Simulation summary

orthorhombic SrPbI₄ (Imma) | r2SCAN+rVV10 | volume 45.1 Å³/atom
Chevrel-phase Mo₃S₄ | r2SCAN | volume 19.3 Å³/atom; vs measured: volume 18.99 Å³/atom (diffraction)
SiH3Br (Cmc21) | rev-vdW-DF2 | volume 17.3 Å³/atom
cubic beryllium diboride (F4̄3m) | r2SCAN | volume 6.7 Å³/atom
Sr3CoPtO5 (C2/c) | r2SCAN+U | volume 14.5 Å³/atom
trigonal KCeIO₆ (P312), NSP calculation | r2SCAN | volume 17.6 Å³/atom
hexagonal Zr₂TiMo₃ (P6₃/mmc) | PBE | volume 18.4 Å³/atom
tetragonal NaPd₈ (I4/mmm) | r2SCAN | volume 15.2 Å³/atom
orthorhombic ordered Rb₀.₅Na₀.₅HgCl₃ (Pmn2₁) | r2SCAN+rVV10 | volume 25.5 Å³/atom
spinel zinc aluminum selenide | r2SCAN | volume 21.2 Å³/atom; vs measured: ZnAl2Se4 (I-4): volume 23.58 Å³/atom (diffraction)
zircon-type europium arsenate | PBE | volume 14.3 Å³/atom; vs measured: volume 13.62 Å³/atom (295 K, diffraction)
Mg2NiMn3O8 (Cm) | r2SCAN | volume 10.3 Å³/atom
monoclinic BaCu₂Ge₂ (C2/m) | r2SCAN | volume 21.7 Å³/atom
monoclinic FeTiO(PO₄) (C2/c) | r2SCAN+U | volume 11.6 Å³/atom
Nb3C2N (P63/mcm) | r2SCAN | volume 11.0 Å³/atom
monoclinic Li₂BaZnAs₂ (C2/m) | PBE | volume 22.2 Å³/atom
triclinic ordered Ga₀.₅Al₁.₅Te₃ (P1) | r2SCAN | volume 32.5 Å³/atom
monoclinic RbV₂O₅ (Cc) | r2SCAN+U | volume 16.6 Å³/atom
trigonal dimolybdenum carbide (P3̄m1) | PBE | volume 12.6 Å³/atom
orthorhombic Lu(CN₂)F (Pmmm) | HSE06 | volume 16.4 Å³/atom
hexagonal chromium nitride (P6₃/mmc) | r2SCAN | volume 8.8 Å³/atom; vs measured: CrN (Fm-3m): volume 8.92 Å³/atom (diffraction)
monoclinic NaAlS₂ (C2/c) | r2SCAN+rVV10 | volume 21.1 Å³/atom
Bi2Th3O7Se2 (P4/nmm) | r2SCAN+rVV10 | volume 17.8 Å³/atom
Lu2BeC2 (I4/mmm) | r2SCAN | volume 14.1 Å³/atom
orthorhombic KAu₂Zn₂Ga (Cmmm) | r2SCAN | volume 20.2 Å³/atom
hexagonal boron nitride | vdW-DF-cx | volume 8.8 Å³/atom; vs measured: volume 9.04 Å³/atom (diffraction)
monoclinic KVMnH₇ (C2/m) | PBE | volume 8.7 Å³/atom
cubic Rb₂CuRhCl₆ (Fm3̄m) | HSEsol | volume 22.6 Å³/atom
rhombohedral Sr₃Ni₃MoF₂₄ (R3m), NSP calculation | r2SCAN | volume 17.0 Å³/atom
trigonal manganese selenite (P3̄1m) | r2SCAN+U | volume 19.3 Å³/atom; vs measured: MnSeO3 (P21/c): volume 14.76 Å³/atom (293 K, diffraction)
PuAsSe (P4/nmm) | PBEsol | volume 21.1 Å³/atom
orthorhombic Th₂Pt₃Si₅ (Ibam) | r2SCAN | volume 17.9 Å³/atom